{"formula": "LaPO4", "sg": "P21/c", "xc": "vdW-DF2", "incompressibility [GPa]": 103, "experimental value": "bulk modulus 125 GPa (single crystal, high-pressure single-crystal X-ray diffraction)"}
{"formula": "hcp Zn", "sg": "P6_3/mmc, #194", "xc": "OFR2, Reuss's bound, as under hydrostatic pressure", "incompressibility [GPa]": 62, "experimental value": "bulk modulus 70 GPa (polycrystal, 293 K)"}
{"formula": "layered LiCoO2", "sg": "R-3m, #166", "xc": "DFT (LDA)", "incompressibility [GPa]": 173, "experimental value": "bulk modulus 149 GPa"}
{"formula": "dwornikite (NiSO4·H2O)", "xc": "HSEsol, Reuss's bound, as under hydrostatic pressure", "incompressibility [GPa]": 65, "experimental value": "bulk modulus 60 GPa (monoclinic kieserite type (alpha), high-pressure crystallography)"}
{"formula": "cubic perovskite TlMnCl3", "sg": "Pm-3m", "xc": "DFT-r2SCAN", "incompressibility [GPa]": 39}
{"formula": "BaMnF4", "sg": "Cmc21", "xc": "BLYP, Reuss's bound, as under hydrostatic pressure", "incompressibility [GPa]": 49}
{"formula": "GdFeO3", "sg": "Pnma", "xc": "DFT (LDA)", "incompressibility [GPa]": 237, "experimental value": "bulk modulus 182 GPa (GdFeO3-type perovskite, isothermal, from high-pressure compression)"}
{"formula": "CaWO4", "sg": "I4_1/a, #88", "xc": "HSEsol", "incompressibility [GPa]": 85, "experimental value": "bulk modulus 77.28 GPa (tetragonal, 295 K, adiabatic, Hill average of single-crystal elastic constants)"}
{"formula": "ErVO4", "sg": "I41/amd", "xc": "optB86b-vdW", "incompressibility [GPa]": 144, "experimental value": "bulk modulus 134 GPa (single crystal, single-crystal XRD in helium)"}
{"formula": "hercynite (FeAl2O4)", "xc": "HSEsol", "incompressibility [GPa]": 217, "experimental value": "bulk modulus 210.3 GPa (spinel, 298 K, adiabatic, ultrasonic pulse)"}
{"formula": "Bi2MnTe4", "sg": "R-3m, #166", "xc": "optB86b-vdW", "incompressibility [GPa]": 33}
{"formula": "MgAgAs-type ErPdSb", "xc": "BEEF-vdW", "incompressibility [GPa]": 86}
{"formula": "stibnite Sb2S3", "sg": "Pnma", "xc": "LDA, Reuss's bound, as under hydrostatic pressure", "incompressibility [GPa]": 35, "experimental value": "bulk modulus 27.2 GPa (300 K, synchrotron powder XRD)"}
{"formula": "Bi12TiO20", "sg": "I23, #197", "xc": "r²SCANh", "incompressibility [GPa]": 63}
{"formula": "Mg2Si", "sg": "Fm-3m", "xc": "PBE0", "incompressibility [GPa]": 59, "experimental value": "bulk modulus 55 GPa"}
{"formula": "antigorite m = 17 (Mg48Si34O85(OH)62)", "xc": "RPBE", "incompressibility [GPa]": 49}
{"formula": "Ca2CuO3", "sg": "Immm, #71", "xc": "r²SCAN+U", "incompressibility [GPa]": 125}
{"formula": "Ta2AlC MAX phase", "sg": "P63/mmc", "xc": "DFT (LDA)", "incompressibility [GPa]": 213, "experimental value": "bulk modulus 251 GPa (MAX phase)"}
{"formula": "alpha-BiB3O6", "xc": "revPBE+D3, Reuss's bound, as under hydrostatic pressure", "incompressibility [GPa]": 22, "experimental value": "bulk modulus 38 GPa (high-pressure powder XRD)"}
{"formula": "beta-brass (CuZn)", "sg": "Pm-3m", "xc": "vdW-DF2", "incompressibility [GPa]": 78, "experimental value": "bulk modulus 116.2 GPa (298 K, adiabatic)"}
{"formula": "KPb2Cl5", "sg": "P2_1/c, #14", "xc": "vdW-DF3-opt2", "remark": "it relaxed far from the starting structure", "incompressibility [GPa]": 28}
{"formula": "chalcopyrite ZnSnAs2", "xc": "DFT-PBEsol", "incompressibility [GPa]": 61}
{"formula": "rhombohedral B4C", "sg": "R-3m, #166", "xc": "revPBE+D3", "incompressibility [GPa]": 232, "experimental value": "bulk modulus 247 GPa"}
{"formula": "Ag", "sg": "Fm-3m", "xc": "AM05", "incompressibility [GPa]": 116, "experimental value": "bulk modulus 100.7 GPa (300 K)"}
{"formula": "Tl3AsSe3", "sg": "R3m, #160", "xc": "DFT-PBE", "incompressibility [GPa]": 12}
{"formula": "α-Mn3O4", "xc": "optB88-vdW", "incompressibility [GPa]": 130, "experimental value": "bulk modulus 137.4 GPa"}
{"formula": "C15 CaAl2", "xc": "DFT-PBEsol", "incompressibility [GPa]": 60, "experimental value": "bulk modulus 47 GPa"}
{"formula": "alpha-B6O", "xc": "LAK", "incompressibility [GPa]": 234, "experimental value": "bulk modulus 221 GPa (ceramic, 298 K, with <1% B2O3, extrapolated to zero porosity)"}
{"formula": "L12 ZrRh3", "sg": "Pm-3m, #221", "xc": "rVV10", "incompressibility [GPa]": 204}
{"formula": "alpha-NiS", "xc": "rev-vdW-DF2", "incompressibility [GPa]": 143, "experimental value": "bulk modulus 156 GPa (NiAs type, diamond-anvil powder XRD)"}
{"formula": "Ce7Ni3", "sg": "P6_3mc, #186", "xc": "RPBE", "incompressibility [GPa]": 30, "experimental value": "bulk modulus 24.6 GPa (298 K)"}
{"formula": "YbP", "sg": "Fm-3m", "xc": "optB88-vdW", "incompressibility [GPa]": 70, "experimental value": "bulk modulus 104 GPa (295 K, synchrotron powder X-ray diffraction under pressure)"}